DFT results

Crystal; Symmetry; System; Functional; Remark; Result; observed
Ta4WN5; P-6m2; -; DFT-r2SCAN; -; N(E) within ~0.2 eV of EF 0.220 states/eV per atom; -
MoS2; -; sheet, +0.8% uniaxial strain in its plane, at right angles to a shortest lattice vector; GFN1-xTB (tight binding); without LO-TO splitting; highest-frequency Γ mode without LO–TO splitting 408 1/cm; -
AlB2-type YB2; P6/mmm; -; DFT-PBEsol; -; θD from the mean sound velocity 796.4 K; -
Pd2AgLi; Fm-3m; on the lattice of Pd2AgCu; DFT-PBEsol; -; calculated band-gap energy 0.00 eV; -
ordered Si2.5Ge0.5Sb4; Pm, No. 6; uniaxial strain ε = +2% along [100]; DFT-PBEsol; -; mean atomic volume 31.8 Å3/atom; -
GeSi2N4; Pm, No. 6; shear strain of +1.12% between the [001] and [010] directions; GFN1-xTB (tight binding); -; "strain energy per atom 0.289 meV atom⁻¹; shear stress component 0.705 GPa"; -
orthorhombic zinc germanium nitride; -; ε_biax = -1.2% in the (001) plane; DFT-PBE; -; "lattice parameter along the a axis 5.444 Å; lattice constant b 6.418 Å; c-axis lattice parameter 5.278 Å; theoretical density 5.979 g/cm³; mean distance to the closest neighbouring atom 1.907 Å; shortest bond length from Zn to its first coordination sphere 2.032 Å"; ZnGeN2 (ordered orthorhombic, wurtzite-derived, Pna21): a = 6.45, b = 5.462, c = 5.193 Å (powder X-ray diffraction, on the paper's own axes)
Cd6S5Se; Cm, No. 8; ε_biax = +3% in the (001) plane; HSE06@PBE; -; calculated minimum direct band gap 1.774 eV; -
AlBN2; P-6m2; -; r2SCAN+rVV10; -; calculated band-gap energy 2.90 eV; -
NbAl; P4/mmm, No. 123; -; PBEsol+SOC; -; "N(E) within ~0.2 eV of EF 0.528 states/eV per atom; average Fermi velocity 5.489 10⁵ m/s"; -
ordered Ga2Se1.5Te1.5; P2/m, No. 10; -; PBE+D3(BJ); -; ΔHf -0.31 eV/atom; -
CaGeS2; R-3m, No. 166; -; DFT-PBE; -; electron effective mass m* 0.29 m0; -
mercury sulfide (HgS); P63mc, No. 186; -; DFT-HSE06; -; calculated band-gap energy 0.45 eV; HgS (red HgS, P3121): band gap = 2.1 eV
ordered Mg0.5Hg0.5Se; Pm, No. 6; (001) in-plane biaxial strain of +1%, no out-of-plane cell relaxation; DFT (LDA); -; directionally averaged hole effective mass (harmonic mean) 0.471 m0; -
B1 indium nitride; -; -; DFT-PBE; doubtful; N(E) within ~0.4 eV of EF 0.039 states/eV per atom; -
Ga2ScN3; P63mc, No. 186; -; DFT (LDA); -; electron effective mass m* 0.21 m0; -
layered hexagonal scandium nitride; -; -; RPBE; -; mean atomic volume 13.8 Å3/atom; ScN (Fm-3m): volume = 11.39 Å³/atom (diffraction)
MoPI; P-6m2, No. 187; -; DFT-PBE; -; magnetic moment per atom 0.32 μB/atom; -
V5B2Si T2 phase; -; ε_biax = -1.6% in the (100) plane; PET-OMat-S (machine-learned potential); -; mean atomic volume 11.0 Å3/atom; unstrained V5B2Si (I4/mcm): volume = 11.38 Å³/atom (diffraction)
zirconium silicon selenide (ZrSiSe); P4/nmm, No. 129; -; PET-MAD-S 1.6+D3(BJ) (machine-learned potential); -; "elastic modulus C44 87.92 GPa; Hill-averaged Poisson ratio 0.213; longitudinal acoustic velocity (polycrystalline average) 5.502 km s⁻¹; shear sound speed (polycrystalline) 3.323 km s⁻¹; θD from the mean sound velocity 414.6 K"; -
Hg2AsF; P-6m2, No. 187; (0001) in-plane biaxial strain of +1.5%, no out-of-plane cell relaxation; LAK; -; "N(E) within ~0.2 eV of EF 0.273 states/eV per atom; average Fermi velocity 6.087 10⁵ m/s"; -
ordered Sn0.25Ge0.25Si0.5O2; Imm2, No. 44; ε_biax = -2% in the (001) plane; SevenNet-l3i5 (machine-learned potential); -; "strain energy per atom 7.526 meV atom⁻¹; mean in-plane normal stress in the tension-positive convention -6.400 GPa"; -
YIr2Si2; I4/mmm; -; DFT-r2SCAN; without LO-TO splitting; highest-frequency Γ mode without LO–TO splitting 485 1/cm; -
Cs2HgBiF6; Fm-3m, No. 225; pressurized to 3 GPa; SevenNet-l3i5 (machine-learned potential); -; mean atomic volume 21.6 Å3/atom; -
AlIn2N3; P-3m1, No. 164; at the lattice parameters of AlSc2N3; PET-OMat-S+D3(BJ) (machine-learned potential); -; softest optical mode frequency at q = 0 (negative if unstable) 135.3 1/cm; -
SiGe; Pmma; -2.4% uniaxial strain along [001]; DFT-PBEsol; -; softest optical mode frequency at q = 0 (negative if unstable) 90.29 1/cm; -
ordered Hf0.5Zr0.5O2; Pc, No. 7; ε_biax = -0.5% in the (001) plane; PET-OMat-S (machine-learned potential); -; "strain energy per atom 0.750 meV atom⁻¹; mean in-plane normal stress in the tension-positive convention -2.121 GPa"; -
vanadium(II) chloride (VCl2); C2/m, No. 12; (001) in-plane biaxial strain of -3%, no out-of-plane cell relaxation; DFT (LDA); -; largest on-site spin moment 2.780 μB; -
PbSi3; R3m, No. 160; -; DFT (LDA); -; calculated band-gap energy 0.00 eV; -
ordered W0.75Mo0.25SSe; Pmm2, No. 25; ε_biax = +2% in the (010) plane; GFN1-xTB (tight binding); -; "strain energy per atom 8.993 meV atom⁻¹; mean in-plane normal stress in the tension-positive convention 3.878 GPa"; -
iron(II) bromide (FeBr2); -; 2D sheet; DFT-HSE06; -; largest on-site spin moment 3.620 μB; -
Pb3GeSn2; P3m1, No. 156; -; DFT-r2SCAN; -; "lattice parameter along the a axis 4.654 Å; c-axis lattice parameter 11.62 Å; theoretical density 7.095 g/cm³; mean distance to the closest neighbouring atom 2.812 Å; shortest bond length from Sn to its first coordination sphere 2.666 Å; longest Sn–neighbour distance in the first coordination sphere 2.916 Å"; -